Calculated properties

* CsRb2VSe3S [Pnma]: r2SCAN+rVV10 mean atomic volume 33.2 Å³/atom
* NdCu2Si2 [I4/mmm]: r2SCAN mean atomic volume 16.4 Å³/atom
* CsPr3CTe3 [P63/m]: r2SCAN+rVV10 mean atomic volume 34.7 Å³/atom
* EuAg7Cd4InSn3Te12S4 [P1]: r2SCANh mean atomic volume 31.8 Å³/atom
* Ba2CdCrO6 [Fm-3m]: r2SCAN+U mean atomic volume 13.6 Å³/atom
* CuZn2Al [Pmm2]: r2SCAN mean atomic volume 13.6 Å³/atom
* Zn4SnP2S3 [I-4m2]: HSEsol mean atomic volume 20.5 Å³/atom
* Y5CdSi6Te18 [P321]: r2SCAN+rVV10 mean atomic volume 32.8 Å³/atom
* AuHg2 [Cmcm]: r2SCAN+D4 mean atomic volume 21.7 Å³/atom
* CrB6O12 [R-3]: r2SCAN+rVV10 mean atomic volume 11.3 Å³/atom
* TaNbC2 [R-3m]: r2SCAN+rVV10 mean atomic volume 11.1 Å³/atom
* CaPbZnWO6 [Pc]: r2SCAN+rVV10 mean atomic volume 12.1 Å³/atom
* Ti3W10C13 [P63/mmc]: r2SCAN mean atomic volume 10.3 Å³/atom
* K2MgGe [Cmcm]: r2SCAN mean atomic volume 34.8 Å³/atom
* Ga2GeO5 [Pnma]: r2SCAN mean atomic volume 11.9 Å³/atom
* Ba4Ag3Si20 [Pm-3n]: MS2 mean atomic volume 21.1 Å³/atom
* ZrFe4P2 [P42/mnm]: r2SCAN mean atomic volume 12.8 Å³/atom
* TlCuMg23Cd7S32 [Cm]: r2SCANh mean atomic volume 23.2 Å³/atom
* BiNiO(AsO4) [P-1]: HSE06 mean atomic volume 13.2 Å³/atom; vs experiment: volume 12.98 Å³/atom (diffraction)
* Zn7Be24SiTe32 [P-43m]: r2SCANh mean atomic volume 24.2 Å³/atom
* KGe3P3 [C2/m]: r2SCAN+rVV10 mean atomic volume 23.7 Å³/atom
* Mg3Mo2O9 [Pnma]: HSEsol mean atomic volume 13.9 Å³/atom
* Ba2ScWO5N [I4mm]: r2SCAN mean atomic volume 14.0 Å³/atom
* Rh6InAl4Sn [Amm2]: r2SCAN mean atomic volume 14.7 Å³/atom